AuAlC₂N₄(010) surface [C2/m, no. 12], 7.9 Å film; HSE06 hybrid DFT; ionisation energy: 6.33 eV
CdHgTe2 [P3m1], (11-20) surface, 9.2 Å film; r2SCAN meta-GGA; ionisation energy: 5.45 eV
Ge2SSe [P21/m], sheet, 2 layers; DFT-LDA; ionisation energy: 4.94 eV; vs experiment: Ge2SSe (alloy, Pnma): ionisation energy = 5.6 eV (XPS)
In₂Al₂Se₃Te₃, free-standing 2D crystal; BLYP (remark: doubtful); ionisation energy: 5.01 eV
AlIn₂Ga₃As₆(101̄0) surface [P31m, no. 157], 6.1 Å film; PBEsol+D3(BJ); ionisation energy: 5.20 eV
Na3PS4, (001) film, about 14 Å thick (on the ordered crystal's own axes); GGA-PBEsol; ionisation energy: 5.74 eV
alpha-PbF2 [Pnma], (010) surface, 5.8 Å film; LAK; ionisation energy: 6.39 eV
Al₄P₃As(010) surface [Cm, no. 8], 7.8 Å film; PBE0@PBE; ionisation energy: 6.47 eV
Cd₂PCl(112̄0) surface [P3m1, no. 156], 4.3 Å film; r2SCAN meta-GGA; ionisation energy: 5.82 eV
BC8 Si(110) surface, 4.7 Å film, hydrogen-capped; GGA-PBE; ionisation energy: 5.06 eV
GaAl₂P₃(112̄0) surface [P3m1, no. 156], 5.8 Å film; HSE06@PBE; ionisation energy: 6.08 eV
SrMg₂CO, (112̄0) thin film, about 8 Å thick (on the ordered crystal's own axes), with Ba for the outermost Sr; HSE06 hybrid DFT (remark: doubtful: the step to a band edge, which was taken from another method's bands, may not hold here); ionisation energy: 2.81 eV
ferroelectric LiTaO₃(112̄0) surface [R3c, no. 161], 10.3 Å film; GGA-PBEsol; ionisation energy: 6.84 eV
Hf₃TiS₈ [P2/m, no. 10], free-standing 2D crystal, 2 layers; r²SCAN+D3(BJ); ionisation energy: 6.55 eV
WS2 [P63/mmc], sheet, 1 layer; PBE+D3(BJ); ionisation energy: 5.69 eV; vs experiment: WS2 (R3m): ionisation energy = 5.74 eV (film, 1 layer)
SiO₂(010) surface [Cc, no. 9], 4.3 Å film; PBEsol+D3(BJ); ionisation energy: 8.07 eV; vs experiment: SiO2 (amorphous): ionisation energy = 9.4 eV
WSSe [Cm, no. 8], free-standing 2D crystal, 2 layers; HSE06@PBE (remark: doubtful); ionisation energy: 5.27 eV
MgZnO2 [P3m1], (11-20) surface, 6.5 Å film; BLYP; ionisation energy: 5.56 eV
SnSb₂Te₄ [R3̄m, no. 166], free-standing 2D crystal, 2 layers; GGA-PBEsol; ionisation energy: 4.77 eV
NaLuS₂(112̄0) surface [R3̄m, no. 166], 7.6 Å film; HSE06 hybrid DFT; ionisation energy: 5.73 eV
CaZn₂Sb₂(112̄0) surface [P3̄m1, no. 164], 6.6 Å film; GGA-PBEsol; ionisation energy: 4.04 eV
orthorhombic InS [Pnnm], (001) surface, 3.9 Å film; HSE06 hybrid DFT; ionisation energy: 5.93 eV
BiIn₂SbTe₆, free-standing 2D crystal; PW91 (remark: doubtful); ionisation energy: 5.22 eV
epsilon-InSe [P-6m2], sheet, 1 layer; DFT-LDA; ionisation energy: 6.22 eV